Computed values

| formula | symmetry | case | method | calculated direct gap E_g,dir [eV] | observed |
|---|---|---|---|---|---|
| ordered In0.5Ga0.5N | P-4m2, #115 | - | DFT (r2SCAN) | 0.675 | In0.5Ga0.5N (alloy, wurtzite, P63mc): band gap = 1.75 eV (film, 295 K, optical absorption) |
| Li6NBr3 | Fm-3m, #225 | at 12 GPa | DFT (PBEsol) | 2.356 | - |
| ordered PbHf0.5Ti0.5O3 | I4mm, #107 | at 2.5 GPa | HSE03 | 3.589 | - |
| anatase-type SnO2 | - | lattice parameters set to ZrO2 values | DFT (PBEsol) | 0.972 | unstrained SnO2 (rutile, P42/mnm): band gap = 3.59 eV (direct forbidden) |
| MoSSe | Cm, #8 | at 1.5 GPa | r2SCAN+D3(BJ) | 1.267 | - |
| ordered CdS0.2Te0.8 | R3m, #160 | ε = +1.6% along [11-20], all other strain components zero | DFT (PBEsol) | 0.230 | - |
| ordered Mg0.5Zn0.5O | R3m, #160 | (0001) plane strained biaxially by +1.2% | PBE0 | 4.040 | Mg0.5Zn0.5O (alloy, P63mc): band gap = 4.5 eV (film) |
| NaCl-type SnSe | - | uniaxial [001] strain of +1.5% | hybrid DFT (HSE06) | 0.243 | unstrained SnSe (Pnma): smallest direct gap = 1.3 eV |